Computed values

GLLB-SC predicts that NaB$_{15}$ in Imma (single point on the r2SCAN geometry) has a calculated E$_{g}$^dir of 0.12 eV.
In experiments on YbVO4 (I41/amd), the optical gap is 3.79 eV (at an unstated temperature, by optical absorption, on a single crystal). HSEsol predicts that YbVO$_{4}$ in I4$_{1}$/amd has a calculated band gap of 4.57 eV.
In the lab, CoSi2 (Fm-3m) shows a = 5.365 Å (cubic). AM05 gives fluorite-type CoSi$_{2}$ in Fm$\bar{3}$m a cell length a of 5.304 Å.
Experimentally, CdSb (Pbca) has a formation enthalpy of -14.4 kJ/mol (298 K). HSE06+D3 gives CdSb in Pbca an E$_{form}$ of -0.04 eV/atom.
In experiments on LuIr2 (Fd-3m), the volume is 17.25 Å³/atom (diffraction). LAK gives LuIr$_{2}$ in Fd$\bar{3}$m a volume per atom of 17.8 Å^3/atom.
r2SCAN+D3 predicts that gamma′-Ni3Al in Pm-3m has a volume per atom of 10.8 Å^3/atom.
In the lab, SrB4O7 (Pmn21) shows a volume of 8.37 Å³/atom (diffraction). PBEsol gives SrB$_{4}$O$_{7}$ in Pmn2$_{1}$ a volume per atom of 8.3 Å^3/atom.
Measurements on HfV2 (Fd-3m) find a volume of 16.80 Å³/atom (diffraction). r2SCAN+D3 gives cubic Laves phase HfV$_{2}$ a volume per atom of 16.3 Å^3/atom.
HSE06 gives half-Heusler ErPdSb a volume per atom of 23.0 Å^3/atom.
Measurements on CsSnCl3 (Pm-3m) find a volume of 33.35 Å³/atom (diffraction). r2SCAN predicts that cubic CsSnCl3 in Pm-3m has a volume per atom of 34.5 Å^3/atom.
Experimentally, NaBePO4 (P21/c) has a refractive index of 1.558 (beryllonite, at 589 nm, single listed index) and a size of the birefringence of 0.009 (beryllonite, single crystal, at 589 nm). BLYP predicts that beryllonite (sodium beryllium phosphate) (remark: of the electrons alone, at long wavelengths) has an optical refractive index of 1.57 and a birefringence of 0.00998.
AM05 gives NdAlGe in I4$_{1}$md an E$_{form}$ of -0.70 eV/atom.
r2SCAN+rVV10 gives Mn$_{3}$B$_{4}$ in Immm a cohesive energy per atom of 5.50 eV/atom.
In the lab, CdSiAs2 (I-42d) shows a band gap of 1.6 eV (chalcopyrite, 298 K). DD-RSH-CAM with spin-orbit coupling gives chalcopyrite CdSiAs$_{2}$ (single point on the r2SCAN geometry) a calculated band gap of 1.46 eV.
Measurements on PbBi2S4 (Pnma) find a bulk modulus of 43.9 GPa (galenobismutite, single crystal, single-crystal X-ray diffraction). MS2 predicts that galenobismutite (PbBi$_{2}$S$_{4}$) has a bulk modulus B of 27 GPa.
Experimentally, TlBr (Pm-3m) has a formation enthalpy of -172 kJ/mol (298 K). rVV10 predicts that CsCl-type TlBr in Pm$\bar{3}$m has an E$_{form}$ of -0.86 eV/atom.
As measured, Cr2AlC (P63/mmc) has a shear modulus of 121 GPa (ceramic), a Young's modulus of 288 GPa (211 MAX phase) and a Poisson's ratio of 0.2. optB88-vdW gives Cr$_{2}$AlC MAX phase a polycrystalline shear modulus G of 129 GPa, a polycrystalline Young's modulus E of 309 GPa, an orientation-averaged Poisson's ratio of 0.204, a single-crystal elastic constant C11 of 342 GPa, a single-crystal elastic constant C12 of 71.6 GPa and a single-crystal elastic constant C13 of 99.2 GPa.
vdW-DF3-opt2 gives Ru$_{2}$TiGe in Fm$\bar{3}$m a calculated band gap of 0.00 eV.
As measured, CsPbBr3 (Pnma) has a = 5.874 Å (perovskite, on the paper's own axes). revPBE gives orthorhombic CsPbBr$_{3}$ a cell length a of 8.638 Å, a cell length b of 12.127 Å and a c-axis lattice parameter of 8.497 Å.
revTPSS gives Rb2Zn3(SeO3)4 in P21/c a cell length a of 14.158 Å, a cell length b of 7.344 Å, a c-axis lattice parameter of 15.082 Å and a β of 95.47 deg.
As measured, Cu2MgSiS4 (Pmn21) has a volume of 18.83 Å³/atom (293 K, diffraction). rev-vdW-DF2 predicts that wurtzite-stannite Cu$_{2}$MgSiS$_{4}$ has a volume per atom of 18.8 Å^3/atom.
Experimentally, GaN (P63mc) has a bulk modulus of 187 GPa (wurtzite, bulk material, high-pressure X-ray diffraction). vdW-DF2 predicts that wurtzite GaN in P63mc has a bulk modulus B of 145 GPa.
As measured, KSb (P21/c) has a formation enthalpy of -83 kJ/mol (298 K, thermochemical tables). MS2 predicts that KSb in P21/c has an E$_{form}$ of -0.45 eV/atom.
vdW-DF2 predicts that KBO$_{2}$ in R$\bar{3}$c has a calculated E$_{g}$^dir of 3.97 eV.